MoZnAl2 (space group I4/mmm) was studied in SevenNet-l3i5 (machine-learned potential) (remark: without LO-TO splitting), where its top optical phonon equals 320 cm⁻¹. Within DFT (LDA), CsRb$_2$I$_3$ (space group #164) (remark: without LO-TO splitting) is found to have a top optical phonon of 104 cm⁻¹. NiAs-type IrSn (space group #194) was studied in DFT-r2SCAN (remark: without LO-TO splitting), where its top optical phonon equals 173 cm⁻¹. Hf$_4$PdPt$_3$Ge$_4$ (space group #215) was studied in PET-MAD-S 1.6 (machine-learned potential) (remark: without LO-TO splitting), where its top optical phonon equals 211 cm⁻¹. Ca4GeS5 (space group I4) was studied in PET-MAD-S 1.6 (machine-learned potential) (remark: without LO-TO splitting), where its top optical phonon equals 254 cm⁻¹. MgZn$_2$Sn$_2$Se$_5$ (space group #160) was studied in DFT-PBEsol (remark: without LO-TO splitting), where its top optical phonon equals 254 cm⁻¹. Y3Te2Se (space group P-3m1) was studied in DFT (LDA) (remark: without LO-TO splitting), where its top optical phonon equals 217 cm⁻¹. orthorhombic CuGeO$_3$ (space group #51) (-1.5% axial strain in the [010] direction) was studied in r2SCAN+D3(BJ) (remark: not the ground state; without LO-TO splitting), where its top optical phonon equals 869 cm⁻¹. In experiments on unstrained CuGeO3 (orthorhombic, Pmma), the highest zone-centre phonon is 880 cm⁻¹ (powder, 300 K, FT-Raman spectroscopy).